DFT results

- ScSbSTe2, sheet: HSEsol theoretical E_g (direct) 1.567 eV
- La2GeBr2 (R-3m), on the lattice of La2GeI2: HSE06 hybrid DFT theoretical E_g (direct) 0.885 eV
- ScYAlN3 (P3m1), cell parameters taken from ScInAlN3: MS2 theoretical E_g (direct) 1.661 eV
- Pb3HfTi2O9 (P4mm): HSE06 hybrid DFT theoretical E_g (direct) 3.891 eV
- KBiSn2O6 (P4/mmm): WC theoretical E_g (direct) 2.527 eV
- InGaP2 (P3m1), sheared by +1.5% between the [11-20] and [1-100] axes: GW (G₀W₀@PBE) theoretical E_g (direct) 1.335 eV [expt.: unstrained Ga0.5In0.5P (alloy, F-43m): band gap = 1.9 eV (298 K, direct, random alloy (disordered Ga/In))]
- Cd3SSeTe (Imm2), +2% equibiaxial strain in (001), other strain components zero: HSE06@PBE theoretical E_g (direct) 1.085 eV
- Al4As3P (P3m1): GW (G₀W₀@PBE) theoretical E_g (direct) 2.588 eV
- Pb3HgSe4 (R-3m): HSE06 hybrid DFT theoretical E_g (direct) 0.869 eV
- β-quartz silica, +2.4% equibiaxial strain in (0001), other strain components zero: PBE0@PBE theoretical E_g (direct) 8.146 eV [expt.: unstrained SiO2 (P42/mnm): optical gap = 8.75 eV (single crystal, 290 K, optical absorption threshold)]
- SrZrPd2Bi2 (R3m): GGA-PBE (remark: doubtful: the gap is so narrow that the bands may be crossed or inverted) theoretical E_g (direct) 0.352 eV
- Bi3SbS6, 2D slab: GGA-PBEsol theoretical E_g (direct) 1.160 eV
- cubic K3Sb (Fm-3m), on the lattice of K3Bi: GW (G₀W₀@PBEsol) theoretical E_g (direct) 1.256 eV [expt.: K3Sb (cubic, Fm-3m): band gap = 1.4 eV (p-type)]
- Ca2SrTi3O9 (Amm2), -4.5% [100] uniaxial strain: vdW-DF-cx theoretical E_g (direct) 2.889 eV
- MgZn2S2Se (Imm2): HSE06@PBE theoretical E_g (direct) 3.151 eV
- Sr2ZrSnO6 (Amm2): PBEsol0 theoretical E_g (direct) 5.438 eV
- rock-salt sodium iodide, (001) plane strained biaxially by +1.2%: GW (G₀W₀@LDA) theoretical E_g (direct) 5.616 eV [expt.: unstrained NaI (Fm-3m): band gap = 5.9 eV (300 K, Tl-activated scintillator)]
- In3GaAl2N6 (P3m1), (11-20) plane strained biaxially by -2.4%: GGA-PBEsol theoretical E_g (direct) 0.628 eV
- ilmenite NaSbO3 (R-3), +2.4% biaxial strain in the (0001) plane, other dimensions held: HSE06@PBE theoretical E_g (direct) 3.993 eV [expt.: unstrained NaSbO3 (ilmenite, R-3): band gap = 3.6 eV]
- SnGeO4 (Pmn21), -2.4% equibiaxial strain in (001), other strain components zero: GGA-PBE theoretical E_g (direct) 1.269 eV
- tin diselenide, 2D slab, biaxial strain ε_∥ = +1.2%: HSE06@PBE theoretical E_g (direct) 1.737 eV
- Tl2Ga2SeTe3 (Fmm2), -1.5% [100] uniaxial strain: HSE06@PBE theoretical E_g (direct) 0.580 eV
- Ge4SSe3 (Pm): LDA (VWN) theoretical E_g (direct) 0.921 eV
- CdZn5O6 (Cm), -0.8% [001] uniaxial strain: GGA-PBEsol theoretical E_g (direct) 0.396 eV